First-principles data

formula; space group; measured; method; result
PdInGa; Pnma, #62; -; r2SCAN meta-GGA; "plasma frequency 5.49 eV; rms Fermi velocity 7.95 ×10⁵ m/s; resistivity times mean free path 13.9 ×10⁻¹⁶ Ω m²; lowest plasma frequency 4.41 eV; highest plasma frequency 6.18 eV; resistivity times mean free path along best axis 11.4 ×10⁻¹⁶ Ω m²"
Ni8Ge2Sb; C2/m; -; r2SCAN meta-GGA; "plasma frequency 4.09 eV; rms Fermi velocity 3.47 ×10⁵ m/s; resistivity times mean free path 11.0 ×10⁻¹⁶ Ω m²; lowest plasma frequency 3.57 eV; highest plasma frequency 4.55 eV; resistivity times mean free path along best axis 9.35 ×10⁻¹⁶ Ω m²"
ordered Mg0.5Zn0.5Au2Al; R-3m, #166; -; r2SCAN meta-GGA; "plasma frequency 7.87 eV; rms Fermi velocity 13.5 ×10⁵ m/s; resistivity times mean free path 11.0 ×10⁻¹⁶ Ω m²; lowest plasma frequency 7.86 eV; highest plasma frequency 7.89 eV; resistivity times mean free path along best axis 11.0 ×10⁻¹⁶ Ω m²"
LiGe; I4_1/a, #88; -; r2SCAN meta-GGA; "plasma frequency 1.17 eV; rms Fermi velocity 4.05 ×10⁵ m/s; resistivity times mean free path 156 ×10⁻¹⁶ Ω m²; lowest plasma frequency 1.09 eV; highest plasma frequency 1.20 eV; resistivity times mean free path along best axis 147 ×10⁻¹⁶ Ω m²"
Ti2VIr; P4/mmm, #123; -; r2SCAN meta-GGA; "plasma frequency 3.22 eV; rms Fermi velocity 3.16 ×10⁵ m/s; resistivity times mean free path 16.5 ×10⁻¹⁶ Ω m²; lowest plasma frequency 3.20 eV; highest plasma frequency 3.24 eV; resistivity times mean free path along best axis 15.7 ×10⁻¹⁶ Ω m²"
Y2Mg3Rh2; C2/m, #12; -; r2SCAN meta-GGA; "plasma frequency 4.05 eV; rms Fermi velocity 4.98 ×10⁵ m/s; resistivity times mean free path 15.9 ×10⁻¹⁶ Ω m²; lowest plasma frequency 3.09 eV; highest plasma frequency 4.56 eV; resistivity times mean free path along best axis 12.4 ×10⁻¹⁶ Ω m²"
Y6Pt2S; P2_1/c, #14; -; r2SCAN meta-GGA; "plasma frequency 1.71 eV; rms Fermi velocity 1.87 ×10⁵ m/s; resistivity times mean free path 34.6 ×10⁻¹⁶ Ω m²; lowest plasma frequency 1.54 eV; highest plasma frequency 1.79 eV; resistivity times mean free path along best axis 31.6 ×10⁻¹⁶ Ω m²"
NiCu3; I4/mmm; -; r2SCAN meta-GGA; "plasma frequency 4.91 eV; rms Fermi velocity 5.56 ×10⁵ m/s; resistivity times mean free path 12.7 ×10⁻¹⁶ Ω m²; lowest plasma frequency 4.64 eV; highest plasma frequency 5.04 eV; resistivity times mean free path along best axis 12.0 ×10⁻¹⁶ Ω m²"
Zr4Mo2In3C3; C2/c, #15; -; r2SCAN meta-GGA; "plasma frequency 2.38 eV; rms Fermi velocity 3.25 ×10⁵ m/s; resistivity times mean free path 30.2 ×10⁻¹⁶ Ω m²; lowest plasma frequency 1.64 eV; highest plasma frequency 2.76 eV; resistivity times mean free path along best axis 22.9 ×10⁻¹⁶ Ω m²"
Hf4Al3C6; P6_3/mmc, #194; -; r2SCAN meta-GGA; "plasma frequency 3.34 eV; rms Fermi velocity 8.87 ×10⁵ m/s; resistivity times mean free path 39.1 ×10⁻¹⁶ Ω m²; lowest plasma frequency 0.45 eV; highest plasma frequency 4.08 eV; resistivity times mean free path along best axis 26.2 ×10⁻¹⁶ Ω m²"
TaVSn; Cmcm, #63; -; r2SCAN meta-GGA; "plasma frequency 2.15 eV; rms Fermi velocity 2.31 ×10⁵ m/s; resistivity times mean free path 26.7 ×10⁻¹⁶ Ω m²; lowest plasma frequency 1.89 eV; highest plasma frequency 2.59 eV; resistivity times mean free path along best axis 19.8 ×10⁻¹⁶ Ω m²"
ordered BaMg0.5Zn0.5; Fm-3m, #225; -; r2SCAN meta-GGA; "plasma frequency 4.10 eV; rms Fermi velocity 5.72 ×10⁵ m/s; resistivity times mean free path 17.3 ×10⁻¹⁶ Ω m²"
Ag5Sb; Cmmm, #65; -; r2SCAN meta-GGA; "plasma frequency 6.21 eV; rms Fermi velocity 10.2 ×10⁵ m/s; resistivity times mean free path 13.6 ×10⁻¹⁶ Ω m²; lowest plasma frequency 5.81 eV; highest plasma frequency 6.57 eV; resistivity times mean free path along best axis 12.2 ×10⁻¹⁶ Ω m²"
YCuGa2; Cmcm; -; r2SCAN meta-GGA; "plasma frequency 4.16 eV; rms Fermi velocity 5.52 ×10⁵ m/s; resistivity times mean free path 17.1 ×10⁻¹⁶ Ω m²; lowest plasma frequency 3.82 eV; highest plasma frequency 4.59 eV; resistivity times mean free path along best axis 13.7 ×10⁻¹⁶ Ω m²"
ZrSb; P6_3/mmc, #194; -; r2SCAN+rVV10; "plasma frequency 3.30 eV; rms Fermi velocity 3.98 ×10⁵ m/s; resistivity times mean free path 18.8 ×10⁻¹⁶ Ω m²; lowest plasma frequency 2.69 eV; highest plasma frequency 4.27 eV; resistivity times mean free path along best axis 12.0 ×10⁻¹⁶ Ω m²"
Ca3LaTl4; R-3m, #166; -; r2SCAN meta-GGA; "plasma frequency 4.77 eV; rms Fermi velocity 6.48 ×10⁵ m/s; resistivity times mean free path 14.8 ×10⁻¹⁶ Ω m²; lowest plasma frequency 4.73 eV; highest plasma frequency 4.86 eV; resistivity times mean free path along best axis 14.5 ×10⁻¹⁶ Ω m²"
triniobium germanide; I-4, #82; Nb3Ge (Pm-3n): plasma energy = 4 eV (film, far-infrared transmission); r2SCAN meta-GGA; "plasma frequency 1.50 eV; rms Fermi velocity 1.65 ×10⁵ m/s; resistivity times mean free path 39.5 ×10⁻¹⁶ Ω m²; lowest plasma frequency 1.21 eV; highest plasma frequency 1.63 eV; resistivity times mean free path along best axis 34.9 ×10⁻¹⁶ Ω m²"
Pd3Cu2B; Cmmm, #65; -; r2SCAN meta-GGA; "plasma frequency 5.52 eV; rms Fermi velocity 6.75 ×10⁵ m/s; resistivity times mean free path 11.4 ×10⁻¹⁶ Ω m²; lowest plasma frequency 5.32 eV; highest plasma frequency 5.68 eV; resistivity times mean free path along best axis 9.82 ×10⁻¹⁶ Ω m²"
CaPd3PtB; P6/mmm; -; r2SCAN meta-GGA; "plasma frequency 4.02 eV; rms Fermi velocity 5.68 ×10⁵ m/s; resistivity times mean free path 18.2 ×10⁻¹⁶ Ω m²; lowest plasma frequency 3.54 eV; highest plasma frequency 4.83 eV; resistivity times mean free path along best axis 13.1 ×10⁻¹⁶ Ω m²"
hafnium monophosphide; R3m, #160; -; r2SCAN meta-GGA; "plasma frequency 1.91 eV; rms Fermi velocity 3.96 ×10⁵ m/s; resistivity times mean free path 55.1 ×10⁻¹⁶ Ω m²; lowest plasma frequency 1.44 eV; highest plasma frequency 2.11 eV; resistivity times mean free path along best axis 45.3 ×10⁻¹⁶ Ω m²"
Ca4LaSe5; I4/mmm, #139; -; r2SCAN+rVV10; "plasma frequency 2.41 eV; rms Fermi velocity 5.92 ×10⁵ m/s; resistivity times mean free path 52.6 ×10⁻¹⁶ Ω m²; lowest plasma frequency 0.73 eV; highest plasma frequency 2.90 eV; resistivity times mean free path along best axis 36.7 ×10⁻¹⁶ Ω m²"
CaScZnGa; F-43m, #216; -; r2SCAN meta-GGA; "plasma frequency 4.15 eV; rms Fermi velocity 5.53 ×10⁵ m/s; resistivity times mean free path 17.0 ×10⁻¹⁶ Ω m²"
Zr4TiNi; P4/mcc, #124; -; r2SCAN meta-GGA; "plasma frequency 2.20 eV; rms Fermi velocity 1.60 ×10⁵ m/s; resistivity times mean free path 18.6 ×10⁻¹⁶ Ω m²; lowest plasma frequency 1.89 eV; highest plasma frequency 2.71 eV; resistivity times mean free path along best axis 13.6 ×10⁻¹⁶ Ω m²"
SrSc2Pt2; I4/mmm; -; r2SCAN meta-GGA; "plasma frequency 2.98 eV; rms Fermi velocity 4.01 ×10⁵ m/s; resistivity times mean free path 23.8 ×10⁻¹⁶ Ω m²; lowest plasma frequency 2.91 eV; highest plasma frequency 3.01 eV; resistivity times mean free path along best axis 22.5 ×10⁻¹⁶ Ω m²"